First-principles data

PET-MAD-S 1.6 (machine-learned potential) run on hcp Ag in #194 (remark: without LO-TO splitting) finished: maximum zone-center phonon frequency (no LO-TO splitting) = 160 cm-1
DFT-LDA run on CaPb3 in #221 (remark: doubtful) finished: electronic density of states near the Fermi level (within about 0.2 eV) = 0.366 states/eV per atom, mean Fermi speed = 5.333 10⁵ m/s
GGA-PBEsol run on AgZnN in #216 finished: heat of formation = 0.73 eV per atom
HSE run on Cu4I3Br in P-43m finished: calculated band gap = 2.50 eV
r²SCAN run on InP, at a pressure of 6 GPa finished: average electron effective mass = 0.10 mₑ [measured: InP (cubic, F-43m) at ambient pressure: electron mass = 0.08 m_e]
GLLB-SC run on CaF2 in Fm-3m finished: calculated band gap = 13.05 eV [measured: band gap = 12.0 eV]
DFT-LDA run on HfZrCN in P3m1 finished: heat of formation = -1.46 eV per atom
PET-OMAD-S (machine-learned potential) run on Ir2P in #225 finished: heat of formation = -0.45 eV per atom
GGA-PBEsol run on rock-salt KF finished: Voigt–Reuss–Hill shear modulus = 18.39 GPa, E_VRH = 46.82 GPa, C11 = 72.72 GPa, C12 = 15.15 GPa, C44 = 13.52 GPa [measured: shear modulus = 16 GPa, Young's modulus = 41 GPa, C11 = 64.8 GPa (single crystal, 300 K), C12 = 15.2 GPa (cubic, single crystal, 295 K), C44 = 12.52 GPa (NaCl type, single crystal, 300 K, adiabatic)]
GGA-PBEsol run on Lu in P63/mmc finished: Voigt–Reuss–Hill shear modulus = 35.48 GPa, E_VRH = 86.39 GPa, C11 = 99.49 GPa, C12 = 30.12 GPa, C13 = 23.94 GPa, C33 = 103.8 GPa [measured: shear modulus = 27.1 GPa (hcp, 300 K), Young's modulus = 68 GPa (polycrystal, 298 K), C11 = 90.25 GPa (hcp, single crystal, 77.2 K), C12 = 32 GPa (hcp, single crystal, 300 K, adiabatic), C13 = 28 GPa (single crystal), C33 = 83.35 GPa (hcp, single crystal, 77.2 K)]
GGA-PBEsol run on beta-cristobalite SiO2 in #122, +3% (001) biaxial strain, out-of-plane dimension fixed finished: calculated lowest direct bandgap = 5.667 eV [measured: unstrained SiO2 (P42/mnm): optical gap = 8.75 eV (single crystal, 290 K, optical absorption threshold)]
GGA-PBEsol run on PbTe in #225, constrained to the BaTe lattice finished: Voigt–Reuss–Hill shear modulus = 15.42 GPa, E_VRH = 33.25 GPa, C11 = 37.11 GPa, C12 = 1.15 GPa, C44 = 13.91 GPa [measured: unstrained PbTe (cubic, Fm-3m): shear modulus = 22 GPa (polycrystal, 293 K), Young's modulus = 56 GPa (polycrystal, 293 K, isotropic average from single-crystal data)]
r²SCAN run on ordered Ge0.25Si0.75 in #156, -1.5% strain along the [0001] axis, no transverse cell relaxation finished: direction-averaged hole mass mh (harmonic mean) = 0.217 mₑ, strain energy = 3.288 meV per atom, uniaxial tensile stress (negative in compression) = -3.374 GPa
AM05 run on ordered Ga0.5Al0.5P in #115 finished: cell volume per atom = 20.6 Å³ per atom
PET-MAD-S 1.6 (machine-learned potential) run on RhCuAl2 in #156 finished: heat of formation = -0.23 eV per atom
HSE run on MgZn2O3 in #139, under uniaxial strain of -2.25% in the [001] direction finished: calculated lowest direct bandgap = 4.518 eV [measured: MgZn2O3 (alloy, P63mc): band gap = 3.99 eV (film, optical transmission)]
PET-OMAD-S (machine-learned potential) run on Cu2InGaTe4 in #82 finished: Voigt–Reuss–Hill shear modulus = 20.34 GPa, E_VRH = 53.77 GPa, highest Γ-point phonon frequency of the simulation cell = 192.6 cm-1, ΔE_mix vs. I-42d CuInTe2 and I-42d CuGaTe2 = 3.583 meV per atom, isotropic Poisson ratio (VRH) = 0.322, aggregate compressional wave velocity VP = 3.586 km/s
GGA-PBEsol run on ordered Mg0.5Hg0.5S in #115, under uniaxial strain of -1% in the [001] direction finished: average electron effective mass = 0.14 mₑ
PET-OMAD-S (machine-learned potential) run on hexagonal-diamond Ge finished: bulk modulus B = 60 GPa [measured: Ge (diamond, Fd-3m): bulk modulus = 77.2 GPa (298 K)]
GGA-PBEsol run on zinc-blende BP, at a pressure of 4 GPa finished: direction-averaged hole mass mh (harmonic mean) = 0.277 mₑ
Stillinger-Weber (force field) run on Cd2SSe in P-4m2, -2.4% biaxial strain in the (001) plane, other dimensions held finished: strain energy = 13.15 meV per atom, ⟨σ∥⟩ (tension positive) = -3.493 GPa
rev-vdW-DF2 run on Mg3LuSc2 in P-3m1 (remark: doubtful: the cell isn't fully relaxed) finished: electronic density of states near the Fermi level (within about 0.4 eV) = 1.045 states/eV per atom, ΔE_mix vs. Pm-3m MgLu and Pm-3m MgSc = 4.435 meV per atom
SevenNet-l3i5 (machine-learned potential) run on shandite-type Ni3Sn2S2 in R-3m finished: heat of formation = -0.40 eV per atom
GGA-PBEsol run on NaCl-type CsI finished: a = 7.648 Å, mass per unit volume = 3.858 g/cm3, average distance from each atom to its closest neighbor = 3.824 Å, mean Cs–neighbor distance (6 nearest neighbors) = 3.824 Å [measured: a = 7.66 Å (β, rock-salt); CsI (cubic, Pm-3m): density = 4.51 g/cm³ (298 K)]